DFT results

When Cu₂GaZn₄ (I4/mmm) (lattice parameters set to Au₄Cu₂Ga values) is calculated with DFT-PBEsol, the density of electronic states g(E) within roughly 0.2 eV on either side of the Fermi level is 0.294 states/eV per atom.
When AgCdNaO₄Pb (I4̄) is calculated with DFT-PBEsol, the cell volume per atom is 16.6 Å^3/atom.
We ran DFT-PBEsol on Zn6SSe2Te3 (P3m1) and found that its cell volume per atom is 24.6 Å^3/atom.
We ran DFT-PBEsol on Rb2TaSBr5 (I4mm) and found that its calculated E_g^dir is 1.623 eV.
We ran PBEsol+SOC on CeCuSeTe (R3̄m) and found that its density of electronic states g(E) within roughly 0.2 eV on either side of the Fermi level is 2.342 states/eV per atom, its largest single-site spin moment (m_max) is 0.748 μ_B and its maximum on-site orbital magnetic moment (absolute value) is 1.074 μ_B.
When SbSc₂Se (R3̄m) is calculated with DFT (r2SCAN), the E_form is -1.47 eV/atom.
When GaRuZr (P6̄2m) is calculated with PET-OMat-S (machine-learned potential), the softest optical mode frequency at q = 0 (negative if unstable) is 94.30 cm⁻¹.
We ran MACE-MPA-0+D3(BJ) (machine-learned potential) on CBiO3 (R-3m) and found that its cell volume per atom is 13.9 Å^3/atom.
We ran DFT (r2SCAN) on C15 Cr₂Ti (biaxially strained by +3% in the (001) plane, cell otherwise fixed) and found that its density of electronic states g(E) within roughly 0.2 eV on either side of the Fermi level is 0.502 states/eV per atom, its total energy per atom referenced to zero strain is 32.53 meV per atom and its mean in-plane stress (negative in compression) is 12.24 GPa.
When BaCoLa₂ (R3m) is calculated with hybrid DFT (HSE06), the softest optical mode frequency at q = 0 (negative if unstable) is 25.58 cm⁻¹.
We ran PET-MAD-S 1.6 (machine-learned potential) on AgBiLiLuTe₄ (P2/m) and found that its cell volume per atom is 28.9 Å^3/atom.
We ran HSE06+D3(BJ) on S₂Se₄Sn₃ (P3m1) (uniaxial strain ε = +0.5% along [0001]) and found that its calculated energy gap is 1.34 eV.
We ran DFT (LDA) on ordered Cd₀.₅Zn₀.₅Se₀.₅Te₀.₅ (R3m) (biaxial ε_∥ = -0.8%, (101̄0) plane) and found that its cell volume per atom is 27.5 Å^3/atom.
We ran rev-vdW-DF2 on Br₄F₄Pb₃Sn (Cm) and found that its calculated energy gap is 2.49 eV.
When A15 V3As (Pm-3n) is calculated with DFT (r2SCAN), the cell volume per atom is 13.0 Å^3/atom.
When SnGe4C (I-4m2) is calculated with PET-OMat-S (machine-learned potential), the cell volume per atom is 21.2 Å^3/atom.
When AgInS₄Sn (I4̄) is calculated with PET-OMat-S (machine-learned potential), the E_form is -0.40 eV/atom.
We ran LDA (VWN) on CuPt₂Zn (Pmmm) and found that its density of electronic states g(E) within roughly 0.2 eV on either side of the Fermi level is 0.361 states/eV per atom and its ⟨v_F⟩ is 6.968 10⁵ m/s.
We ran DFT (r2SCAN) on SrYZn2Si2 (P-3m1) and found that its E_form is -0.61 eV/atom.
We ran hybrid DFT (HSE06) on HRbS (Cmcm) and found that its cell volume per atom is 26.8 Å^3/atom.
When In₃Ti₄ (P6/mmm) is calculated with optB88-vdW, the cell volume per atom is 19.2 Å^3/atom.
We ran v2-sregTM on Ca₄CdCuO₆ (C2/m) (remark: doubtful) and found that its directionally averaged hole effective mass (harmonic mean) is 1.744 m_0.
When ScYO2 (R-3m) is calculated with HISS, the cell volume per atom is 15.5 Å^3/atom.
Experiment gives Cu2O2Pb (C2/c) a volume of 15.08 Å³/atom (diffraction). We ran DFT (r2SCAN) on Cu₂O₂Pb (I4₁/amd) and found that its cell volume per atom is 15.0 Å^3/atom.